Computed values

As measured, CeS (Fm-3m) has a volume of 24.11 Å³/atom (diffraction).
Task: estimate the B3LYP result for CeS (#225).
Answer: cell volume per atom 25.4 A^3/atom